Ba$_2$Nb$_5$O$_9$ (barium niobium oxide) (P4/mmm), +3% (001) biaxial strain / PET-OMat-S (machine-learned potential) / volume: 14.4 Å³/atom; vs measured: unstrained Ba2Nb5O9 (P4/mmm): volume = 13.29 Å³/atom (diffraction)
intermetallic CaTi$_2$In$_4$ (I4/mmm) / HISS / volume: 22.0 Å³/atom
LaCoZn (P-62m) / DFT (r2SCAN) / calculated band gap: 0.00 eV
titanium diselenide (P6$_3$mc), at 4 GPa / HSE06+D3(BJ) / density of states within about 0.2 eV of the Fermi level: 0.167 states/eV per atom
Zr8In4Cd3Ga (I4/mmm), -1.5% uniaxial strain along [001] / rMS-RPBEl / density of states within about 0.4 eV of the Fermi level: 0.714 states/eV per atom
intermetallic Sc$_2$CoNiZn$_2$ (Pmma) / DFT (r2SCAN) / volume: 14.8 Å³/atom
intermetallic VRuFeIn (F$\bar{4}$3m), using the TaRuFeIn cell parameters / r²SCAN+SOC (remark: doubtful: the cells may be in different spin or electronic states, so their differences needn't come from the stated change) / density of states within about 0.2 eV of the Fermi level: 0.924 states/eV per atom
YScCTe (P6$_3$mc), using the YScCSe cell parameters / DFT (PBEsol) / calculated band gap: 0.00 eV
BiVSe$_4$ (bismuth vanadium selenide) (C2/m), using the BiTaSe$_4$ cell parameters / r²SCAN+D3(BJ) / density of states within about 0.2 eV of the Fermi level: 0.658 states/eV per atom / spin polarisation near the Fermi level: 27.94 % / largest spin moment on one atom: 1.330 μB
C8H5ClN4 (P-1) / DFT (r2SCAN) / hole mass (harmonic mean over directions): 2.077 m_e
La$_2$Y$_2$Ge$_2$O (I4/mmm) / DFT (PBEsol) / formation energy: -1.47 eV/atom
Li$_2$ZnSiSe$_2$Te$_2$ (C2) / DFT (PBEsol) (remark: without LO-TO splitting) / highest zone-center phonon frequency: 421 cm-1
Zr$_2$PtS$_6$ (zirconium platinum sulfide) (P$\bar{3}$1m) / mBJ / onset of strong absorption (10 per μm): 2.014 eV / reflectance at 589 nm: 40.40 % / refractive index at 589 nm: 4.285 / extinction coefficient at 589 nm: 0.908 / refractive index at 193 nm: 1.798 / extinction coefficient at 193 nm: 1.696
Au$_2$Co$_2$TeO$_6$ (C2/m), +4.5% (010) biaxial strain / MS2 / net magnetic moment: 0.55 μB/atom
ScICl (C2/m) / rev-vdW-DF2 / density of states within about 0.4 eV of the Fermi level: 0.764 states/eV per atom
SrMg2Sb2O8 (R-3), +0.75% biaxial strain in the (0001) plane / DFT (r2SCAN) / mean electron effective mass: 0.38 m_e